* BaCaZn (P4/nmm): PET-OMAD-S (machine-learned potential) shear modulus (Hill average) 12.19 GPa, Young's modulus (Hill average) 29.91 GPa, elastic constant C11 38.74 GPa, elastic constant C12 8.39 GPa, elastic constant C13 11.51 GPa, elastic constant C33 25.83 GPa
* In$_{4}$GaN$_{2}$Sb$_{3}$ (R3m): PET-OMat-S (machine-learned potential) shear modulus (Hill average) 14.02 GPa, Young's modulus (Hill average) 38.27 GPa, elastic constant C11 58.14 GPa, elastic constant C12 35.32 GPa, elastic constant C13 38.34 GPa, elastic constant C33 97.36 GPa
* PdAuIn$_{2}$ (Fm$\bar{3}$m): PET-OMAD-S (machine-learned potential) shear modulus (Hill average) 5.44 GPa, Young's modulus (Hill average) 16.04 GPa, elastic constant C11 106.2 GPa, elastic constant C12 105.3 GPa, elastic constant C44 15.95 GPa, Poisson's ratio (Hill average) 0.475
* Ba2AuP (R-3m): PET-MAD-S 1.6+D3(BJ) (machine-learned potential) shear modulus (Hill average) 18.07 GPa, Young's modulus (Hill average) 46.27 GPa, elastic constant C11 61.95 GPa, elastic constant C12 20.61 GPa, elastic constant C13 26.43 GPa, elastic constant C33 46.86 GPa
* Bi$_{3}$SbSe$_{6}$ (Pm): rVV10 shear modulus (Hill average) 21.49 GPa, Young's modulus (Hill average) 54.12 GPa, highest zone-centre vibration of the computed cell 176.5 cm⁻¹, energy of mixing from Bi2Se3 and Sb2Se3 in the R-3m structure 0.768 meV/atom, Poisson's ratio (Hill average) 0.259
* ordered AlAs$_{0.8}$Sb$_{0.2}$ (I$\bar{4}$): PET-MAD-S 1.6 (machine-learned potential) shear modulus (Hill average) 37.24 GPa, Young's modulus (Hill average) 93.29 GPa, elastic constant C11 104.7 GPa, elastic constant C12 37.66 GPa, elastic constant C13 46.10 GPa, elastic constant C33 96.19 GPa
* Co$_{3}$Ni$_{5}$ (P2/m): PET-OMat-S (machine-learned potential) shear modulus (Hill average) 97.42 GPa, Young's modulus (Hill average) 249.3 GPa, Poisson's ratio (Hill average) 0.280, longitudinal speed of sound in a polycrystal 5.934 km/s, transverse speed of sound in a polycrystal 3.281 km/s, elastic Debye temperature 492.6 K
* Rb$_{2}$SrOsO$_{6}$ (Fm$\bar{3}$m): SevenNet-l3i5+D3(BJ) (machine-learned potential) shear modulus (Hill average) 35.15 GPa, Young's modulus (Hill average) 90.51 GPa, elastic constant C11 139.4 GPa, elastic constant C12 36.86 GPa, elastic constant C44 27.18 GPa, Poisson's ratio (Hill average) 0.288
* CdAt$_{2}$ (R$\bar{3}$m): PET-MAD-S 1.6+D3(BJ) (machine-learned potential) shear modulus (Hill average) 9.26 GPa, Young's modulus (Hill average) 23.78 GPa, elastic constant C11 34.74 GPa, elastic constant C12 14.73 GPa, elastic constant C13 10.81 GPa, elastic constant C33 26.04 GPa
* BeZnTeS (Pm): PBEsol shear modulus (Hill average) 36.75 GPa, Young's modulus (Hill average) 93.18 GPa, highest zone-centre vibration of the computed cell 524.0 cm⁻¹, energy of mixing from BeZnTe2 and BeZnS2 in the Pmn21 structure 78.49 meV/atom, Poisson's ratio (Hill average) 0.268, longitudinal speed of sound in a polycrystal 4.940 km/s
* Na$_{3}$AuSe$_{2}$ (R$\bar{3}$c): PET-OMat-S (machine-learned potential) shear modulus (Hill average) 11.37 GPa, Young's modulus (Hill average) 29.33 GPa, elastic constant C11 34.20 GPa, elastic constant C12 14.68 GPa, elastic constant C13 13.38 GPa, elastic constant C33 64.63 GPa
* ordered Al$_{1.5}$Ga$_{0.5}$CO (Fmm2): PBEsol shear modulus (Hill average) 87.51 GPa, Young's modulus (Hill average) 219.0 GPa, highest zone-centre vibration of the computed cell 802.4 cm⁻¹, energy of mixing from Al2CO and Ga2CO in the P-4m2 structure -12.31 meV/atom, Poisson's ratio (Hill average) 0.251, longitudinal speed of sound in a polycrystal 8.376 km/s
* AuGeSb (P2$_{1}$3): PET-OMat-S (machine-learned potential) shear modulus (Hill average) 17.98 GPa, Young's modulus (Hill average) 49.75 GPa, elastic constant C11 102.4 GPa, elastic constant C12 55.60 GPa, elastic constant C44 15.07 GPa, Poisson's ratio (Hill average) 0.384
* ordered W$_{0.5}$Mo$_{0.5}$S$_{1.75}$Se$_{0.25}$ (P3m1): PET-OMAD-S+D3(BJ) (machine-learned potential) shear modulus (Hill average) 52.80 GPa, Young's modulus (Hill average) 130.1 GPa, elastic constant C11 245.7 GPa, elastic constant C12 66.91 GPa, elastic constant C13 20.83 GPa, elastic constant C33 102.3 GPa
* Ti$_{7}$NbC$_{4}$ (R3m): GFN1-xTB (tight binding) shear modulus (Hill average) 89.00 GPa, Young's modulus (Hill average) 232.4 GPa, elastic constant C11 315.0 GPa, elastic constant C12 143.1 GPa, elastic constant C13 134.3 GPa, elastic constant C33 339.9 GPa
* ZnZrIrNi (F$\bar{4}$3m): SevenNet-l3i5 (machine-learned potential) shear modulus (Hill average) 15.79 GPa, Young's modulus (Hill average) 45.93 GPa, elastic constant C11 170.7 GPa, elastic constant C12 164.8 GPa, elastic constant C44 39.61 GPa, Poisson's ratio (Hill average) 0.454
* Na$_{2}$HPS$_{4}$ (P1): PET-MAD-S 1.6 (machine-learned potential) shear modulus (Hill average) 6.77 GPa, Young's modulus (Hill average) 17.60 GPa, Poisson's ratio (Hill average) 0.300, longitudinal speed of sound in a polycrystal 3.567 km/s, transverse speed of sound in a polycrystal 1.908 km/s, elastic Debye temperature 223.0 K
* BeTe (F-43m): PET-OMAD-S (machine-learned potential) shear modulus (Hill average) 38.49 GPa, Young's modulus (Hill average) 94.63 GPa, elastic constant C11 94.38 GPa, elastic constant C12 40.22 GPa, elastic constant C44 48.72 GPa, Poisson's ratio (Hill average) 0.229; vs observed: BeTe (F-43m): C11 89 GPa (film, Raman frequencies of folded acoustic phonons)
* Co$_{3}$NiCu$_{8}$ (P$\bar{3}$m1): EAM (force field) shear modulus (Hill average) 57.97 GPa, Young's modulus (Hill average) 151.8 GPa, elastic constant C11 237.6 GPa, elastic constant C12 95.33 GPa, elastic constant C13 71.06 GPa, elastic constant C33 247.1 GPa
* Mg$_{4}$ZnCdSe$_{6}$ (P1): MACE-MPA-0+D3(BJ) (machine-learned potential) shear modulus (Hill average) 17.04 GPa, Young's modulus (Hill average) 46.01 GPa, highest zone-centre vibration of the computed cell 288.2 cm⁻¹, energy of mixing from Mg2CdSe3 and Mg2ZnSe3 in the Cc structure 2.414 meV/atom, Poisson's ratio (Hill average) 0.350, longitudinal speed of sound in a polycrystal 4.298 km/s
* ordered BeSn$_{0.5}$Ge$_{0.5}$As$_{2}$ (I$\bar{4}$): PET-OMat-S (machine-learned potential) shear modulus (Hill average) 42.20 GPa, Young's modulus (Hill average) 103.4 GPa, elastic constant C11 103.6 GPa, elastic constant C12 42.84 GPa, elastic constant C13 41.66 GPa, elastic constant C33 103.3 GPa
* ordered Al$_{0.25}$In$_{0.75}$P (Cm): PET-OMAD-S (machine-learned potential) shear modulus (Hill average) 31.63 GPa, Young's modulus (Hill average) 82.25 GPa, highest zone-centre vibration of the computed cell 390.3 cm⁻¹, energy of mixing from InP and AlP in the P63mc structure 13.25 meV/atom, Poisson's ratio (Hill average) 0.300, Vickers hardness (empirical estimate) 4.777 GPa
* Rb2AsCl5 (I4mm): PET-MAD-S 1.6 (machine-learned potential) shear modulus (Hill average) 9.37 GPa, Young's modulus (Hill average) 23.11 GPa, elastic constant C11 26.65 GPa, elastic constant C12 10.41 GPa, elastic constant C13 8.61 GPa, elastic constant C33 22.16 GPa
* HfSiP$_{2}$ (Pm): PET-OMAD-S (machine-learned potential) shear modulus (Hill average) 79.70 GPa, Young's modulus (Hill average) 196.9 GPa, Poisson's ratio (Hill average) 0.235, longitudinal speed of sound in a polycrystal 5.773 km/s, transverse speed of sound in a polycrystal 3.397 km/s, elastic Debye temperature 443.5 K